Simulation summary

[PET-OMAD-S (machine-learned potential)] CsKPtC2 (space group P2/c), (2+2) SL: formation enthalpy = 0.0 eV atom⁻¹
[rev-vdW-DF2] Lu2Au2SnGe (space group P3m1), (2+2) SL: DOS near EF (about ±0.4 eV) = 0.187 states/eV per atom
[r²SCAN] InGaPAs (space group P-4m2), (2+2) SL: calculated Eg = 0.9 eV
[PBE+D3(BJ)] Hf2S2TeSe (space group P3m1), 1 + 1 superlattice: cell volume per atom = 24 Å3/atom
[rev-vdW-DF2] SnBiSbTe4, 2D slab, 2L, parallel orientation, Te eclipsing Te (remark: doubtful): electron affinity χ = 4.5 eV
[PBEsol] MgSnO3 (magnesium metastannate) (space group R3m): CBM effective mass = 0.23 mₑ
[r²SCAN] LaCoNiGe2 (space group P4/nmm), (1+1) SL (remark: doubtful: it includes the strain energy of another functional's geometry): formation enthalpy = -0.6 eV atom⁻¹
[LDA] CdMnO2 (space group P3m1) (remark: not the ground state; doubtful): maximum local spin moment = 3.617 Bohr magnetons
[PBE+D3(BJ)] Ba2CuO2Br (space group R-3m) (remark: doubtful: it includes the strain energy of another functional's geometry): formation enthalpy = -2.1 eV atom⁻¹
[LDA] CrFeCN (space group P3m1), (1+1) SL: DOS near EF (about ±0.4 eV) = 0.821 states/eV per atom, DOS spin polarization near EF = -10.59 %, maximum local spin moment = 1.188 Bohr magnetons
[PET-MAD-S 1.6 (machine-learned potential)] Zn4TeSSe2 (space group P3m1), (1+1) SL: cell volume per atom = 23 Å3/atom
[MACE-MPA-0 (machine-learned potential)] HfTiCN (space group P-6m2), (2+2) SL: shear modulus (VRH average) = 136.8 GPa, isotropic Young's modulus in the Voigt–Reuss–Hill (VRH) scheme = 344.4 GPa, elastic constant C11 = 454.9 GPa, elastic constant C12 = 141.4 GPa, elastic constant C13 = 118.9 GPa, elastic constant C33 = 472.2 GPa
[SCAN] HfTiV2C2N2 (space group P4/mmm), (2+2) SL: calculated Eg = 0.0 eV
[PBEsol] In2PSb (space group P-4m2): cell volume per atom = 30 Å3/atom
[PBE] TiNbRu4Al2 (space group P4/mmm), (2+2) SL: density = 8.579 g/cm³, nearest-neighbor distance averaged over all atoms = 2.642 Å, unit-cell edge length a = 3.087 Å, c = 24.33 Å, mean interatomic distance between niobium and its 8 nearest neighbouring atoms = 2.684 Å, mean interatomic distance between titanium and its 8 nearest neighbouring atoms = 2.666 Å
[r²SCAN] MoWSe2Te2 (space group P-6m2), (1+1) SL (remark: doubtful: it includes the strain energy of another functional's geometry): formation enthalpy = -0.4 eV atom⁻¹
[rev-vdW-DF2] PbHgTe2, 2D slab: electron affinity χ = 4.9 eV
[LDA] MoS2 (molybdenum disulfide), 2D slab, bilayer, 0° twist, S at the hollow site (remark: doubtful): E_vac − E_VBM = 5.5 eV
[r2SCAN+D3(BJ)] ZrSnS4 (space group C2/m): unit-cell edge length a = 13.33 Å, unit-cell parameter b = 3.654 Å, c = 6.410 Å, density = 4.059 g/cm³, nearest-neighbor distance averaged over all atoms = 2.555 Å, cell angle beta (conventional cell) = 117.6 deg
[PET-OMAD-S+D3(BJ) (machine-learned potential)] HfSeS (space group P-3m1), (4+4) SL: bulk elastic modulus = 46 GPa
[PBE] TaN (tantalum nitride) (space group I4_1md): cell volume per atom = 11 Å3/atom [lab value: TaN (P6/mmm): volume 11.28 Å³/atom (diffraction)]
[r²SCAN] VCoCuAl (space group P4mm): total magnetic moment per atom = 0.4 μB per atom
[r²SCAN] ZrSeTe, 2D slab (remark: doubtful: it includes the strain energy of another functional's geometry): formation enthalpy = -1.2 eV atom⁻¹
[r2SCAN+D3(BJ)] InGaS2, sheet, two layers, parallel, S over a hollow (remark: doubtful): electron affinity χ = 4.0 eV